DFT results

Crystal  Symmetry  Functional  Result  lab value
AlB2-type hafnium diboride  -  r2SCAN  crystal density 11.21 g/cm³; energy above the convex hull of competing phases -271 meV per atom; cohesive energy Ec 7.32 eV per atom; total DOS at the Fermi energy 0.09 per eV per atom  density = 11.1 g/cm³ (C32, calculated from X-ray lattice constants), cohesive energy = 494 kcal/mol (derived from formation enthalpy at 298 K)
HfRh2Cd  Fm-3m  PBEsol  cell volume per atom 16.1 A^3/atom  -
Zn2CsSb2  I4/mmm  r2SCAN  calculated energy gap 0.00 eV  -
CrSeS  C2/m  r²SCAN+rVV10  enthalpy of formation -0.79 eV per atom  -
BaSe2H2  P-1  DD-r²SCANH with spin-orbit coupling  DD-r2SCANH minimum direct gap minus fundamental gap 0.05 eV  -
CsNa2HSe2  I4mm  at 0 K, r²SCAN  largest linear electro-optic coefficient at constant strain 21.21 pm/V; maximum clamped electro-optic figure of merit n³r 204.6 pm/V; maximum clamped electro-optic figure of merit n³r/ε (ε along the field) 16.62 pm/V  -
Hf3TiO8  Fmm2  r2SCAN  crystal density 9.04 g/cm³; cohesive energy Ec 7.52 eV per atom  -
hafnium silicon telluride  P4/nmm  r²SCAN+rVV10  cell volume per atom 22.1 A^3/atom  volume = 21.84 Å³/atom (diffraction)